According to r²SCAN, SnCoRu2 (Fm-3m) has a largest atomic moment of 2.42 μB, a magnetisation of 0.78 T, a size of the spin polarisation at Fermi level of 59 % and a lead of parallel spins over the best other order of 57 meV per magnetic atom.
According to r2SCAN+rVV10, EuMgPBr (R-3m) (remark: the magnetic order is undecided) has a largest atomic moment of 6.84 μB, a magnetisation of 0.76 T and a lead of parallel spins over the best other order of 0.0 meV per magnetic atom.
At the r²SCAN level, Mn2GeN3 (Cmc21) shows a largest atomic moment of 3.47 μB, a magnetisation of 0.00 T, a size of the spin polarisation at Fermi level of 0.0 % and a lead of parallel spins over the best other order of -173.8 meV per magnetic atom.
At the r2SCAN+rVV10 level, CrBa2KTe5 (P21/m) shows a largest atomic moment of 3.08 μB, a magnetisation of 0.00 T, a size of the spin polarisation at Fermi level of 0.0 % and a lead of parallel spins over the best other order of -9.8 meV per magnetic atom.
At the r²SCAN level, Cu2LiO2 (Pnma) shows a largest atomic moment of 0.61 μB, a magnetisation of 0.00 T and a lead of parallel spins over the best other order of -6 meV per magnetic atom. Experiment gives it an ordered moment of 0.85 μB (orthorhombic, for Cu, NMR and neutron diffraction).
At the r2SCANh level, CrMg3S4 (I4/mcm) shows a largest atomic moment of 3.50 μB, a magnetisation of 0.34 T and a lead of parallel spins over the best other order of 1 meV per magnetic atom.
According to r²SCAN, V3CoB2 (Amm2) has a largest atomic moment of 1.54 μB, a magnetisation of 0.42 T, a size of the spin polarisation at Fermi level of 44 % and a lead of parallel spins over the best other order of 464 meV per magnetic atom.
According to r²SCAN, RuAuLa2O6 (Pnnm) has a largest atomic moment of 1.51 μB, a magnetisation of 0.00 T and a lead of parallel spins over the best other order of -6 meV per magnetic atom.
At the r²SCAN level, CoCuF6 (R-3) shows a largest atomic moment of 1.11 μB, a magnetisation of 0.28 T and a lead of parallel spins over the best other order of 72 meV per magnetic atom.
At the r²SCAN level, RbFeS2 (Immm) shows a largest atomic moment of 3.24 μB, a magnetisation of 0.00 T and a lead of parallel spins over the best other order of -572 meV per magnetic atom. Experiment gives RbFeS2 (C2/c) an ordered moment of 1.8 μB (powder, for Fe, neutron diffraction).
According to r²SCAN, Cr3Ti2HfGe3 (Amm2) has a largest atomic moment of 2.48 μB, a magnetisation of 0.46 T, a size of the spin polarisation at Fermi level of 8 % and a lead of parallel spins over the best other order of 134 meV per magnetic atom.
According to r²SCAN, Mn5GeO8 (Imm2) has a largest atomic moment of 3.91 μB, a magnetisation of 0.26 T and a size of the spin polarisation at Fermi level of 28 %.
According to r²SCAN, VCrAsO6 (C2) has a largest atomic moment of 2.43 μB, a magnetisation of 0.00 T and a lead of parallel spins over the best other order of -12 meV per magnetic atom.
According to r²SCAN, FePt2Cu (P4/mmm) has a largest atomic moment of 3.50 μB, a magnetisation of 0.00 T, a size of the spin polarisation at Fermi level of 0.0 % and a lead of parallel spins over the best other order of -141 meV per magnetic atom.
According to r²SCAN, Ni6CrSi (P4/mmm) has a largest atomic moment of 2.62 μB, a magnetisation of 0.00 T, a size of the spin polarisation at Fermi level of 0.0 % and a lead of parallel spins over the best other order of -17 meV per magnetic atom.
According to r2SCAN+U, Ti3Li5O8 (R-3m) (remark: the magnetic order is undecided) has a largest atomic moment of 0.24 μB, a magnetisation of 0.00 T, a size of the spin polarisation at Fermi level of 0.0 % and a lead of parallel spins over the best other order of 0.0 meV per magnetic atom.